formula  symmetry  lab value  method  volume [Å³/atom]
Cu4Al  P213  -  r2SCAN  12.2
orthorhombic YNiOs  Imma  -  r2SCAN  16.6
Hf2ZnN  Cmcm  -  r2SCAN  15.0
cubic La6In2C  Fm-3m  -  r2SCAN  30.6
orthorhombic ScNiSn  Pnma  volume 18.03 Å³/atom (diffraction)  r2SCAN  18.0
NdScSb  I4/mmm  -  r2SCAN  27.6
triclinic ordered NiGe0.125Si0.875  P-1  -  r2SCAN  12.1
tetragonal La4Mg  I4/mmm  -  r2SCAN  35.8
chalcopyrite CdSnP2  I-42d  -  r²SCAN+rVV10  25.2
hexagonal CaIn2P2  P6_3/mmc  volume 24.39 Å³/atom (90 K, diffraction)  r²SCAN+rVV10  24.5
WC-type ZrTe  -  volume 23.68 Å³/atom (diffraction)  r2SCAN  24.3
stannite Cu2HgSiTe4  I-42m  -  r²SCAN+rVV10  27.5
LiSiSe2  P-1  -  r2SCAN  22.7
tetragonal Ba3Hf2O7  I4/mmm  -  r2SCAN  15.8
monoclinic YZr4N4  C2/m  -  r2SCAN  14.0
tetragonal ThCo2As2  P4/nmm  -  r2SCAN  16.2